{"compound": "BaAg3Ga", "space_group": "I4mm", "method": "AM05", "volume [Å^3/atom]": 23.3}
{"compound": "BaSiF6", "space_group": "R-3m, #166", "method": "PBEsol", "volume [Å^3/atom]": 13.0, "experimental value": "volume = 13.08 Å³/atom (diffraction)"}
{"compound": "Ga2CuAu4Y", "space_group": "P4/mmm, #123", "method": "PBEsol", "volume [Å^3/atom]": 17.3}
{"compound": "Cu3K2RbAs2", "space_group": "R-3m, #166", "method": "LDA", "volume [Å^3/atom]": 22.8}
{"compound": "GaZn2Rh4Ti", "space_group": "P4/mmm, #123", "method": "r²SCAN+D3(BJ)", "volume [Å^3/atom]": 13.4}
{"compound": "Cs2OsO2Br4", "space_group": "C2/m", "method": "SevenNet-l3i5+D3(BJ) (machine-learned potential)", "volume [Å^3/atom]": 31.3}
{"compound": "Al2Os2LuB", "space_group": "P4/mmm, #123", "method": "HSE06", "volume [Å^3/atom]": 15.6}
{"compound": "Si5C", "space_group": "P3m1, #156", "system": "under 2 GPa", "method": "r2SCAN", "volume [Å^3/atom]": 16.5}
{"compound": "LaGeAl", "space_group": "P-6m2, #187", "method": "LDA", "volume [Å^3/atom]": 22.3, "experimental value": "LaGeAl (I41md): volume = 23.23 Å³/atom (diffraction)"}
{"compound": "CaPb3F8", "space_group": "Pm-3m", "method": "optPBE-vdW", "volume [Å^3/atom]": 16.9}
{"compound": "AlZn2CaSi", "space_group": "Imm2, #44", "method": "PBEsol", "volume [Å^3/atom]": 17.9}
{"compound": "NiAs-type ScTe", "system": "-2% (11-20) biaxial strain", "method": "r2SCAN", "volume [Å^3/atom]": 25.2}
{"compound": "ZrMgO3", "space_group": "Imma, #74", "method": "MACE-MPA-0 (machine-learned potential)", "volume [Å^3/atom]": 12.3}
{"compound": "Mo7Ta", "space_group": "I4/mmm, #139", "method": "PET-OMat-S (machine-learned potential)", "volume [Å^3/atom]": 16.1}
{"compound": "Mg2SrN2", "space_group": "P-3m1, #164", "system": "-1% (0001) biaxial strain", "method": "AM05", "volume [Å^3/atom]": 14.1}
{"compound": "Au2P2TeSe3", "space_group": "P1, #1", "method": "HSE06+D3(BJ)", "volume [Å^3/atom]": 22.9}